Simulation summary

cesium lutetium cadmium telluride CsLuCdTe3 in #63 | DFT-r2SCAN | formation enthalpy: -1.25 eV/atom
manganese iron arsenide Mn2Fe5As4 in #99 | DFT-r2SCAN | magnetic moment per atom: 0.00 μ_B/atom
rubidium gold bromide RbAu2Br7 in #15, spin-restricted | r2SCAN+rVV10 | crystal density: 5.48 g/cm³ | cohesive energy Ec: 2.44 eV/atom
magnesium copper silicide MgCuSi in #129 | DFT-r2SCAN | crystal density: 4.10 g/cm³ | formation energy ΔEcp relative to the most competing phases: 38 meV atom⁻¹ | cohesive energy Ec: 3.58 eV/atom | Fermi-level density of states: 0.28 per eV per atom
rubidium copper sulfide Rb3Cu8S6 in #12 | DFT-r2SCAN | computed electronic band gap: 0.00 eV [experimental value: band gap 0 eV (metallic, no gap)]
KLi2(OH)3 in P21/m | r2SCAN+rVV10 | formation enthalpy: -1.63 eV/atom
yttrium chromium selenide YCrSe3 in #62 | DFT-r2SCAN | computed electronic band gap: 0.28 eV
potassium gold antimonide K5AuSb2 in #166 | DFT-r2SCAN | magnetic moment per atom: 0.00 μ_B/atom
cesium nickel arsenide Cs2NiAs2 in #14 | DFT-r2SCAN | highest magnetic moment on any atom: 0.01 μ_B | saturation magnetic polarisation Js: 0.02 T | absolute spin polarisation at the Fermi level: 22 %
calcium copper rhodium oxide CaCu3Rh4O12 in #204 | DFT-r2SCAN | volume per atom: 10.1 Å3/atom
Ca8GeC in #225 | DFT-PBE | crystal density: 1.96 g/cm³ | formation energy ΔEcp relative to the most competing phases: 178 meV atom⁻¹ | cohesive energy Ec: 2.70 eV/atom | Fermi-level density of states: 1.05 per eV per atom
barium hafnium niobium oxide Ba3HfNb2O9 in #164 | DFT-r2SCAN | crystal density: 7.24 g/cm³ | formation energy ΔEcp relative to the most competing phases: 20 meV atom⁻¹ | cohesive energy Ec: 6.67 eV/atom | Fermi-level density of states: 0.29 per eV per atom
rubidium cobalt bromide Rb2CoBr4 in #11 | r2SCAN+U | magnetic moment per atom: 0.00 μ_B/atom
Ho2Au in I4/mmm | DFT-r2SCAN (remark: 4f moments left out; the magnetic order is undecided) | magnetic moment per atom: 0.00 μ_B/atom
potassium ruthenium oxide KRuO3 in #148 | DFT-PBE | crystal density: 4.15 g/cm³ | formation energy ΔEcp relative to the most competing phases: 21 meV atom⁻¹ | cohesive energy Ec: 4.63 eV/atom
aluminum tantalum oxide Al2Ta6O11 in #164 | DFT-r2SCAN | bulk modulus B0: 225 GPa
molybdenum beryllium carbide MoBe4C3 in #194 | DFT-r2SCAN | formation enthalpy: -0.26 eV/atom
calcium bismuth oxide Ca4Bi2O in #139 | DFT-r2SCAN | volume per atom: 26.4 Å3/atom
cubic ZnIn2S4 | HSE06+D3 | magnetic moment per atom: 0.00 μ_B/atom
lenaite (AgFeS2) | DFT-r2SCAN | highest magnetic moment on any atom: 3.39 μ_B | saturation magnetic polarisation Js: 0.00 T | energy of the lowest non-ferromagnetic order relative to the ferromagnetic state: -484 meV per magnetic atom
half-Heusler ZrNiSn in F-43m | DFT-r2SCAN | crystal density: 7.81 g/cm³ | formation energy ΔEcp relative to the most competing phases: -204 meV atom⁻¹ | cohesive energy Ec: 5.29 eV/atom [experimental value: density 7.81 g/cm³ (MgAgAs type, X-ray density, X-ray powder diffraction)]
cesium thallium fluoride CsTlF3 in #225 | DFT-HSE06 | formation enthalpy: -2.30 eV/atom
gadolinium iron germanide GdFe2Ge2 in #139 | r2SCAN+rVV10 | magnetic moment per atom: 2.47 μ_B/atom
MgV4S5 in P-1 | r2SCAN+rVV10 | spin polarisation of the current along its most favourable direction: 0.0 % | largest altermagnetic band splitting: 0.00 eV | mean altermagnetic spin-splitting energy ⟨ΔE⟩: 0.000 eV | stabilization energy of the best altermagnetic state over the best non-altermagnetic state: -4.9 meV per magnetic atom
(H3O)Br·H2O in Cm | r2SCAN+rVV10 | crystal density: 2.31 g/cm³ | formation energy ΔEcp relative to the most competing phases: 5 meV atom⁻¹ | cohesive energy Ec: 3.28 eV/atom [experimental value: HBr(H2O)2 (solid, P21/c): density 2.11 g/cm³ (258 K)]
HfTaB4 in P6/mmm | DFT-PBE | magnetic moment per atom: 0.00 μ_B/atom
potassium silver nickel fluoride KAgNi2F6 in #225 | r2SCAN+U | formation enthalpy: -2.26 eV/atom
cesium bismuth neptunium oxide Cs2BiNpO6 in #225 | DFT-r2SCAN | formation enthalpy: -2.15 eV/atom
holmium silver selenide HoAgSe2 in #14 | DFT-r2SCAN | crystal density: 7.86 g/cm³ | formation energy ΔEcp relative to the most competing phases: 82 meV atom⁻¹ [experimental value: HoAgSe2 (tetragonal, AgYbS2 type, I41md): density 7.42 g/cm³ (X-ray)]
CaBe(CO3)2 in #72 | DFT-HSE06 | magnetic moment per atom: 0.00 μ_B/atom
molybdenum oxide MoO3 in #173 | DFT-r2SCAN | volume per atom: 12.2 Å3/atom [experimental value: MoO3 (Pnma): volume 12.69 Å³/atom (diffraction)]
Tl2HgGeSe4 in I-42m | r2SCAN+rVV10 | magnetic moment per atom: 0.00 μ_B/atom